Formula & Space group & System & Method & Remark & Result & experimental value \\
\hline
Hf1 O6 Pb2 Ru1 & I4/m & - & PBE & doubtful: it includes the strain energy of another functional's geometry & formation energy -1.70 eV per atom & - \\
MgCd$_2$Zn$_3$O$_6$ & P3m1 & - & MACE-MPA-0 (machine-learned potential) & - & bulk modulus 106 GPa & - \\
GeSc4Te7 & P-3m1 & - & LDA & doubtful: it includes the strain energy of another functional's geometry & formation energy -0.98 eV per atom & - \\
ruthenium(IV) sulfide (RuS$_2$) & P4$_2$/mnm & - & WC+SOC & - & density of states within about 0.2 eV of the Fermi level 0.367 states/eV per atom & - \\
SnPbSi$_6$ & P$\bar{4}$2m & - & rev-vdW-DF2 & - & volume 24.5 Å³ per atom & - \\
W$_2$MoReS$_8$ & P$\bar{6}$m2 & at 1.5 GPa & GFN1-xTB (tight binding) & doubtful: it relaxed to a cell whose proportions differ from the given one's by over 8% & density of states within about 0.4 eV of the Fermi level 0.243 states/eV per atom & - \\
ordered W$_{0.5}$Mo$_{0.5}$O$_3$ & P4/mmm & - & PET-OMat-S (machine-learned potential) & - & lowest optical phonon at the zone centre (negative if imaginary) -320.2 cm⁻¹ & - \\
Ca$_2$Bi$_2$Se$_5$ & P$\bar{3}$m1 & - & rev-vdW-DF2 & - & volume 27.8 Å³ per atom & - \\
IrNi3CuAl5 & P4mm & - & LDA & doubtful: it includes the strain energy of another functional's geometry & formation energy -0.65 eV per atom & - \\
ordered Sn$_{0.125}$Ge$_{0.875}$ & Pmm2 & - & LDA & - & formation energy 0.03 eV per atom & - \\
ZrSSe & P3m1 & - & GW (G₀W₀@PBE) & - & theoretical smallest direct gap 1.996 eV & - \\
MgScGaO$_4$ & R3m & +1.6% biaxial strain in the (0001) plane & PBEsol & - & mean electron effective mass 0.41 electron masses & - \\
Hf$_2$WMo$_3$N$_6$ & P3m1 & -0.8% uniaxial strain along [0001] & r²SCAN & - & volume 10.6 Å³ per atom & - \\
ReMoO$_6$ & Cmmm & - & r²SCAN & - & formation energy -1.86 eV per atom & - \\
Mn$_3$ISn$_2$N & R3m & - & PBEsol & - & formation energy 0.05 eV per atom & - \\
ordered CdS$_{0.125}$Te$_{0.875}$ & Pmmm & - & PET-OMAD-S (machine-learned potential) & without LO-TO splitting & highest zone-center phonon frequency 166 cm⁻¹ & - \\
Pb$_3$S$_2$Se & I4/mmm & +1.5% uniaxial strain along [001] & PET-OMAD-S (machine-learned potential) & - & volume 27.0 Å³ per atom & - \\
Mo2SSe3 & - & sheet, +3.2% uniaxial strain along a shortest lattice vector & PET-OMat-S (machine-learned potential) & - & energy relative to the unstrained cell 8.910 meV/atom; uniaxial stress, positive in tension 2.766 N/m & - \\
HfTiZr$_2$O$_8$ & I$\bar{4}$2m & +2.25% biaxial strain in the (001) plane & PBEsol+U & - & volume 11.3 Å³ per atom & - \\
ordered InP$_{0.5}$Sb$_{0.5}$ & Cm & - & LDA & - & lattice constant a 6.192 Å; lattice constant b 5.526 Å; lattice constant c 6.189 Å; density 6.880 g/cm³; mean distance to the nearest neighbour 2.672 Å; β of the conventional cell 119.4 ° & - \\
ZrMoSi$_4$ & P2 & - & PBEsol & - & theoretical band gap 0.00 eV & - \\
Mg$_3$ZnS$_2$Se$_2$ & I4/mmm & +0.75% uniaxial strain along [100] & PBE & - & volume 19.1 Å³ per atom & - \\
orthorhombic stannous sulfide & Pnma & +0.5% uniaxial strain along [001] & rev-vdW-DF2 & - & theoretical smallest direct gap 0.952 eV & unstrained SnS (orthorhombic puckered-layer (Pmcn), Pnma): smallest direct gap 1.28 eV (300 K, polarized reflection/transmission) \\
CaMgB$_8$ & Pmn2$_1$ & -0.5% biaxial strain in the (001) plane & PET-OMat-S (machine-learned potential) & - & energy relative to the unstrained cell 0.482 meV/atom; mean in-plane stress, positive in tension -1.679 GPa & - \\